OsRh₂Ta [P4/mmm] by HSE → calculated E_gap 0.00 eV
AgSSb [C2/m], external pressure of 3 GPa by HSEsol → calculated E_gap 0.41 eV
MnO [Cmc21], -3% biaxial strain in the (001) plane by TASK → calculated E_gap 1.67 eV [experiment: unstrained MnO (Fm-3m): band gap = 3.7 eV]
MgCd4Hg3Te8 [P3m1] by DFT-LDA → calculated E_gap 0.00 eV
CdZnSSe [P3m1], -1.6% biaxial strain in the (0001) plane by HSE → calculated E_gap 2.16 eV [experiment: Cd0.5Zn0.5S0.5Se0.5 (wurtzite, P63mc): band gap = 2.45 eV (film, 300 K, optical transmission)]
double perovskite Ba₂O₆SbSc by TPSS → calculated E_gap 3.59 eV [experiment: band gap = 4.2 eV (powder, diffuse reflectance)]
Hf₂NbSe₆ [R-3] by OFR2 → calculated E_gap 0.00 eV
half-Heusler YNiBi [F-43m], at 4 GPa by WC → calculated E_gap 0.22 eV
CoFeNi₂ [P4/mmm], biaxially strained by +2% in the (001) plane by HISS (remark: doubtful: it relaxed to a cell whose proportions differ from the given one's by over 8%) → calculated E_gap 0.00 eV
AlMoV₂ [Immm] by HSE (remark: doubtful: it relaxed to a cell whose proportions differ from the given one's by over 8%) → calculated E_gap 0.00 eV
CaF₄Sr [R-3m] by HSE12 → calculated E_gap 9.61 eV
CGe₅ [P2₁], under uniaxial strain of +1.5% in the [010] direction by WC → calculated E_gap 0.00 eV
Al4AsSb3 [P3m1] by PBE0 → calculated E_gap 1.56 eV
AuO₂Sc [P6₃/mmc], +1% biaxial strain parallel to (0001), zero out-of-plane strain by GGA-PBEsol → calculated E_gap 1.90 eV
CsCaAs [P4/nmm] by DD-r2SCANH → calculated E_gap 2.68 eV
CdCo3O4 [R-3m] by GGA-PBEsol (remark: not the ground state) → calculated E_gap 0.00 eV
ZnSe (zinc selenide) [P4₂/mnm] by GW (G₀W₀@HSE06) → calculated E_gap 3.09 eV [experiment: ZnSe (zincblende, F-43m): band gap = 2.7 eV (298 K)]
GePd₂SiTi₂ [R3m] by HSEsol → calculated E_gap 1.04 eV
Sc6ZnGeN8 [P-42m] by evGW0@PBEsol → calculated E_gap 2.93 eV
AsGeMgP [I2₁2₁2₁] by HSE → calculated E_gap 1.98 eV
CdGaSn2 [P4/mmm], on the lattice of InGaSn2 by r2SCAN+D3(BJ) (remark: doubtful: it relaxed to a cell whose proportions differ from the given one's by over 8%) → calculated E_gap 0.00 eV
AgC₂Cs [C2/m] by DD-RSH-CAM → calculated E_gap 4.83 eV
CHfZr [Pmn2₁] by HSE03 → calculated E_gap 0.00 eV
S₄SnTe [P2/m] by optB88-vdW → calculated E_gap 0.63 eV
Al₂CaSe₄ [I-4] by evGW0@r2SCAN → calculated E_gap 4.76 eV
Cl₂K [C2/m] by HISS → calculated E_gap 5.19 eV
CGeSiSn [Cc], external pressure of 5 GPa by r2SCAN+SOC → calculated E_gap 0.18 eV
Ag₂AsNaSe₄ [I-4], keeping the Ag₂CuAsSe₄ lattice by GGA-PBEsol → calculated E_gap 0.29 eV
AuTi₇ [P4/mmm] by PBEsol+DMFT → calculated E_gap 0.00 eV
As₆Ba₃N₈O₆ [P-3] by HSE → calculated E_gap 4.57 eV
HfO₈Ti₃ [Pm] by DFT-LDA → calculated E_gap 2.91 eV
Sn3S2Se4 [P3m1], +0.5% uniaxial strain along [0001] by optB88-vdW → calculated E_gap 0.60 eV